Simulation summary

formula & space group & case & expt. & functional & remark & result \\
\hline
HfCuGeSi & No. 129 & - & - & r²SCAN & - & V/N 16 Å3/atom \\
In2Ga3Sb5 & I-4m2 & - & - & r2SCAN+D3(BJ) & - & formation enthalpy -0.2 eV atom⁻¹ \\
Hf$_2$Rh & No. 140 & - & Hf2Rh (Fd-3m): formation enthalpy = -201 kJ/mol, or -0.693 eV per atom (give or take 0.016) & vdW-DF3-opt1 & doubtful: it includes the strain energy of another functional's geometry & formation enthalpy -0.6 eV atom⁻¹ \\
FeOsRhGe & F-43m & - & - & HSE06 & - & formation enthalpy -0.3 eV atom⁻¹ \\
PtAg$_8$ & No. 139 & - & - & MACE-MPA-0 (machine-learned potential) & - & elastic stiffness c44 44.86 GPa; ν (Hill average) 0.352; speed of sound (longitudinal, polycrystalline) 3.503 km s⁻¹; speed of sound (shear waves, polycrystal) 1.673 km s⁻¹; Debye temperature from elastic constants 215.2 K \\
InGa5N5Sb & P3m1 & - & - & r²SCAN & - & lowest zone-centre optic mode frequency (negative when imaginary) 27.64 cm-1 \\
Rb$_2$TaNbO$_6$ & No. 160 & - & - & r²SCAN & without LO-TO splitting & highest phonon wavenumber at q = 0 (without LO–TO splitting) 875 cm-1 \\
Ta$_5$Mo & No. 65 & - & - & GGA-PBEsol & - & Debye temperature from elastic constants 259.9 K \\
Al2Hf2O7 & C2/m & - & - & HSE06 & - & average of the 6 shortest interatomic distances from the Al site 2.112 Å \\
AgSnGaF$_6$ & No. 143 & - & - & LDA & - & average electron effective mass 0.71 m_e \\
Hf$_2$MoCu & No. 225 & - & - & sX-LDA & - & average DOS within approximately ±0.2 eV of the Fermi level 0.559 states/eV per atom; mean carrier speed at the Fermi energy 5.102 10⁵ m/s \\
CoNi$_3$Ga$_4$Ge$_4$ & No. 121 & - & - & HSE06 & - & V/N 14 Å3/atom \\
GeSiC2 & P-4m2 & at 4 GPa & - & r²SCAN & - & volumetric change -1.823 % \\
InBF4 & I-42m & - & - & r²SCAN & - & directionally averaged hole effective mass (harmonic mean) 3.185 m_e \\
osbornite (TiN) & - & biaxially strained by -1% in the (111) plane & unstrained TiN (Fm-3m): volume = 9.51 Å³/atom (diffraction) & LDA & - & V/N 9 Å3/atom \\
Ti$_4$NiPd & No. 65 & - & - & OFR2 & - & formation enthalpy -0.4 eV atom⁻¹ \\
LaV$_2$Si$_2$C & No. 123 & - & - & HSE06 & - & elastic stiffness c33 278.1 GPa; elastic stiffness c44 120.9 GPa; ν (Hill average) 0.199; speed of sound (longitudinal, polycrystalline) 7.606 km s⁻¹; speed of sound (shear waves, polycrystal) 4.660 km s⁻¹; Debye temperature from elastic constants 618.5 K \\
Ga$_3$In$_2$P$_4$Sb & No. 8 & keeping the Ga$_3$In$_2$As$_4$Sb lattice & - & HSE06 & - & computed band gap 0.7 eV \\
Cd$_2$Hg$_4$SOTe$_4$ & No. 5 & - & - & SevenNet-0+D3(BJ) (machine-learned potential) & doubtful: it relaxed to a cell whose proportions differ from the given one's by over 8% & V/N 30 Å3/atom \\
AsB$_3$O$_6$ & No. 5 & - & - & GGA-PBEsol & - & formation enthalpy -2.2 eV atom⁻¹ \\
Si$_3$N & No. 182 & - & - & r2SCAN+SOC & - & average DOS within approximately ±0.2 eV of the Fermi level 0.411 states/eV per atom \\
La$_2$AlGe & No. 5 & - & - & SCAN & - & computed band gap 0.0 eV \\
InAl2NP2 & I-4m2 & - & - & MACE-MPA-0 (machine-learned potential) & - & Hill shear modulus 38.96 GPa; Young's modulus (Voigt–Reuss–Hill average) 103.9 GPa; elastic stiffness c11 172.9 GPa; elastic stiffness c12 64.17 GPa; elastic stiffness c13 85.17 GPa; elastic stiffness c33 123.4 GPa \\
Sn5Si3 & Amm2 & - & - & PET-OMAD-S (machine-learned potential) & - & formation enthalpy 0.1 eV atom⁻¹ \\